Calculated properties

Measurements on AgPO3 (P21/c) find a volume of 13.11 Å³/atom (diffraction). With PET-MAD-S 1.6+D3(BJ) (machine-learned potential), we obtain for AgPO3 (Fd-3m) a volume of 9.6 Å³ per atom.
With DFT (r2SCAN), we obtain for Ge9Si (R3m) ((0001)-plane biaxial strain: -0.5%) a volume of 22.4 Å³ per atom.
Calculations on Na3BiSe3 (P213) (at 0.5 GPa) with DFT (r2SCAN) yield a volume of 25.2 Å³ per atom.
Calculations on InGaN2 (P3m1) ((0001)-plane biaxial strain: +1.5%) with DFT (LDA) yield a volume of 13.3 Å³ per atom.
Calculations on ScGaN2 (P4/mmm) with DFT (LDA) yield a volume of 10.2 Å³ per atom.
With DFT (LDA), we obtain for Rb2Te (Fm-3m) a volume of 47.3 Å³ per atom.
Calculations on Ti3Nb2Al3 (P63/mcm) with DFT (PBEsol) yield a volume of 16.9 Å³ per atom.
With PET-OMat-S (machine-learned potential), we obtain for SnSiGe2 (C2/m) ((001)-plane biaxial strain: -1%) a volume of 25.4 Å³ per atom.
Experimentally, unstrained CaO (Fm-3m) has a volume of 13.92 Å³/atom (298 K, diffraction). With PBEsol+D4, we obtain for lime (CaO) ((001)-plane biaxial strain: +2%) a volume of 13.8 Å³ per atom.
Calculations on MgCdZn2O4 (Amm2) ((001)-plane biaxial strain: -2.4%) with MACE-MPA-0+D3(BJ) (machine-learned potential) yield a volume of 13.4 Å³ per atom.
With WC, we obtain for NiAuPd2In2 (P3m1) a volume of 16.2 Å³ per atom.
With DFT (PBEsol), we obtain for GaAlSb2 (Pm) a volume of 28.9 Å³ per atom.